DFT results

With DFT-PBEsol, we obtain for 3C-SiC a mass per unit volume of 3.222 g/cm3, an average nearest-neighbor distance ⟨d$_{NN}$⟩ of 1.886 Å, a length of lattice vector a of 4.356 Å and a minimum Si–neighbor distance d$_{min}$ of 1.886 Å. Experiment gives it a density of 3.16 g/cm³ (β) and a = 4.357 Å (3C). With DFT-PBEsol, we obtain for orthorhombic MoCoIr [Imma, No. 74] a mass per unit volume of 14.31 g/cm3, an average nearest-neighbor distance ⟨d$_{NN}$⟩ of 2.514 Å, a length of lattice vector a of 4.660 Å, a lattice parameter b of 5.084 Å, a c-axis lattice parameter of 6.798 Å and a ⟨d$_{NN}$⟩ (Mo site, 16-fold coordination) of 2.876 Å. Calculations on Cs2PbMgBr6 [P4/mmm] with DFT-r2SCAN yield a mass per unit volume of 4.398 g/cm3, an average nearest-neighbor distance ⟨d$_{NN}$⟩ of 2.981 Å, a length of lattice vector a of 5.751 Å, a c-axis lattice parameter of 11.15 Å and a ⟨d$_{NN}$⟩ (Mg site, 6-fold coordination) of 2.770 Å. With DFT-PBE, we obtain for cubic Sn [Pm-3m, No. 221] a mass per unit volume of 6.739 g/cm3, an average nearest-neighbor distance ⟨d$_{NN}$⟩ of 3.081 Å, a length of lattice vector a of 3.081 Å and a ⟨d$_{NN}$⟩ (Sn site, 6-fold coordination) of 3.081 Å. As measured, Sn (white (β), I41/amd) has a density of 7.28 g/cm³ (298 K). Calculations on tetragonal YNi$_{2}$Si$_{2}$ [I4/mmm, No. 139] with DFT-PBEsol yield a mass per unit volume of 5.985 g/cm3, an average nearest-neighbor distance ⟨d$_{NN}$⟩ of 2.429 Å, a length of lattice vector a of 3.926 Å, a c-axis lattice parameter of 9.449 Å and a ⟨d$_{NN}$⟩ (Y site, 16-fold coordination) of 3.049 Å. In the lab, YNi2Si2 (I4/mmm) shows a = 3.963, c = 9.544 Å (powder X-ray diffraction). Calculations on 2H-WSSe [P6$_{3}$mc, No. 186] with PBE+D3(BJ) yield a mass per unit volume of 8.797 g/cm3, an average nearest-neighbor distance ⟨d$_{NN}$⟩ of 2.451 Å, a length of lattice vector a of 3.215 Å, a c-axis lattice parameter of 12.44 Å and a ⟨d$_{NN}$⟩ (W site, 6-fold coordination) of 2.471 Å. With DFT-PBEsol, we obtain for rhombohedral Pt$_{2}$Ru$_{2}$GeSi [R3m, No. 160] a mass per unit volume of 12.56 g/cm3, an average nearest-neighbor distance ⟨d$_{NN}$⟩ of 2.426 Å, a length of lattice vector a of 4.013 Å, a c-axis lattice parameter of 39.40 Å and a ⟨d$_{NN}$⟩ (Ru site, 10-fold coordination) of 2.681 Å. With DFT-PBEsol, we obtain for NiCu8Al3 [I-4m2] a mass per unit volume of 7.559 g/cm3, an average nearest-neighbor distance ⟨d$_{NN}$⟩ of 2.541 Å, a length of lattice vector a of 3.632 Å, a c-axis lattice parameter of 21.59 Å and an average distance from the Al site to its first coordination shell of 2.672 Å. With DFT-PBEsol, we obtain for orthorhombic SiO$_{2}$ [Ima2, No. 46] ((001)-plane biaxial strain: +1.6%) a mass per unit volume of 1.762 g/cm3, an average nearest-neighbor distance ⟨d$_{NN}$⟩ of 1.620 Å, a minimum first-shell distance around Si of 1.616 Å and a distance from silicon to the furthest atom in its first coordination sphere of 1.629 Å. Measurements on unstrained SiO2 (phase not stated) find a density of 2.65 g/cm³ (crystalline). With DFT-PBE, we obtain for monoclinic Mn$_{2}$PF [Pm, No. 6] a mass per unit volume of 4.067 g/cm3, an average nearest-neighbor distance ⟨d$_{NN}$⟩ of 2.157 Å, a length of lattice vector a of 5.631 Å, a lattice parameter b of 3.323 Å, a c-axis lattice parameter of 7.002 Å and a cell angle beta (conventional cell) of 95.05 degrees. With DFT-PBEsol, we obtain for hexagonal Pd$_{2}$CoNiGe$_{2}$ [P-6m2, No. 187] a mass per unit volume of 10.17 g/cm3, an average nearest-neighbor distance ⟨d$_{NN}$⟩ of 2.466 Å, a length of lattice vector a of 4.069 Å, a c-axis lattice parameter of 5.417 Å and a ⟨d$_{NN}$⟩ (Co site, 3-fold coordination) of 2.349 Å. With DFT-PBE, we obtain for rock-salt ZrN [Fm-3m] a mass per unit volume of 7.197 g/cm3, an average nearest-neighbor distance ⟨d$_{NN}$⟩ of 2.298 Å, a length of lattice vector a of 4.596 Å and a ⟨d$_{NN}$⟩ (Zr site, 6-fold coordination) of 2.298 Å. In the lab, ZrN (Fm-3m) shows a density of 7.32 g/cm³ (cubic, 293 K) and a = 4.575 Å. Calculations on monoclinic AgBiNI [Pm, No. 6] (under 1.5 GPa pressure) with DFT-PBE yield a mass per unit volume of 7.847 g/cm3, an average nearest-neighbor distance ⟨d$_{NN}$⟩ of 2.410 Å and an average distance from the N site to its first coordination shell of 2.329 Å. Calculations on tetragonal La$_{5}$Si$_{3}$ [I4/mcm, No. 140] with DFT-PBE yield a mass per unit volume of 5.792 g/cm3, an average nearest-neighbor distance ⟨d$_{NN}$⟩ of 3.014 Å, a length of lattice vector a of 8.013 Å, a c-axis lattice parameter of 13.91 Å and an average distance from the La site to its first coordination shell of 3.201 Å. Experimentally, it has a density of 5.828 g/cm³ (X-ray) and a = 7.95, c = 14.04 Å (Cr5B3 type). With DFT (LDA), we obtain for monoclinic VMo$_{3}$N$_{2}$ [C2/m, No. 12] a mass per unit volume of 9.008 g/cm3, an average nearest-neighbor distance ⟨d$_{NN}$⟩ of 2.024 Å, a length of lattice vector a of 8.905 Å, a lattice parameter b of 4.171 Å, a c-axis lattice parameter of 8.201 Å and a cell angle beta (conventional cell) of 117.4 degrees. Calculations on rhombohedral Zn$_{6}$Se$_{5}$Te [R3, No. 146] with DFT (LDA) yield a mass per unit volume of 5.613 g/cm3, an average nearest-neighbor distance ⟨d$_{NN}$⟩ of 2.431 Å, a length of lattice vector a of 6.903 Å, a c-axis lattice parameter of 19.67 Å and a ⟨d$_{NN}$⟩ (Zn site, 4-fold coordination) of 2.448 Å. Calculations on orthorhombic LuVGe$_{4}$ [F222, No. 22] with DFT-PBEsol yield a mass per unit volume of 8.585 g/cm3, an average nearest-neighbor distance ⟨d$_{NN}$⟩ of 2.674 Å, a length of lattice vector a of 5.102 Å, a lattice parameter b of 8.718 Å, a c-axis lattice parameter of 8.983 Å and a ⟨d$_{NN}$⟩ (Lu site, 10-fold coordination) of 2.833 Å. Calculations on spinel Co$_{3}$O$_{4}$ (under uniaxial strain of +0.75% in the [001] direction) with DFT-PBE (remark: doubtful) yield a mass per unit volume of 6.165 g/cm3, an average nearest-neighbor distance ⟨d$_{NN}$⟩ of 1.893 Å, a minimum first-shell distance around Co of 1.877 Å, a distance from cobalt to the furthest atom in its first coordination sphere of 1.935 Å and a mean lateral strain ε$_{lat}$ of -0.347 %. When unstrained Co3O4 (Fd-3m) is measured, the density is 6.07 g/cm³ (288 to 298 K). Calculations on tetragonal YBiO$_{2}$Te [I4mm, No. 107] with DFT-PBE yield a mass per unit volume of 7.553 g/cm3, an average nearest-neighbor distance ⟨d$_{NN}$⟩ of 2.517 Å, a length of lattice vector a of 3.979 Å, a c-axis lattice parameter of 12.70 Å and a ⟨d$_{NN}$⟩ (Y site, 4-fold coordination) of 2.267 Å. With DFT-PBEsol, we obtain for Nb6CN2 [P-31m] (P-31m order with 67% unlike pairs) a mass per unit volume of 8.252 g/cm3 and an average nearest-neighbor distance ⟨d$_{NN}$⟩ of 2.152 Å. Calculations on cubic TaTe$_{2}$ [Pa-3, No. 205] with PBE+D3(BJ) yield a mass per unit volume of 9.235 g/cm3, an average nearest-neighbor distance ⟨d$_{NN}$⟩ of 2.792 Å, a length of lattice vector a of 6.795 Å and a minimum Ta–neighbor distance d$_{min}$ of 2.792 Å. As measured, TaTe2 (monoclinic, C2/m) has a density of 9.4 g/cm³ (298 K). With rev-vdW-DF2, we obtain for InB2N3 [Fmm2] a mass per unit volume of 4.027 g/cm3, an average nearest-neighbor distance ⟨d$_{NN}$⟩ of 1.534 Å, a length of lattice vector a of 2.725 Å, a lattice parameter b of 6.985 Å, a c-axis lattice parameter of 15.47 Å and a ⟨d$_{NN}$⟩ (In site, 3-fold coordination) of 2.012 Å. With DFT-PBE, we obtain for trigonal YAl$_{2}$N$_{3}$ [P-3m1, No. 164] a mass per unit volume of 4.865 g/cm3, an average nearest-neighbor distance ⟨d$_{NN}$⟩ of 2.154 Å, a length of lattice vector a of 3.106 Å, a c-axis lattice parameter of 7.554 Å and a ⟨d$_{NN}$⟩ (Al site, 6-fold coordination) of 2.126 Å. Calculations on hexagonal BiVSe$_{4}$ [P-6m2, No. 187] with PBE+D3(BJ) yield a mass per unit volume of 6.932 g/cm3, an average nearest-neighbor distance ⟨d$_{NN}$⟩ of 2.714 Å, a length of lattice vector a of 3.502 Å, a c-axis lattice parameter of 12.99 Å and a ⟨d$_{NN}$⟩ (Bi site, 6-fold coordination) of 2.887 Å.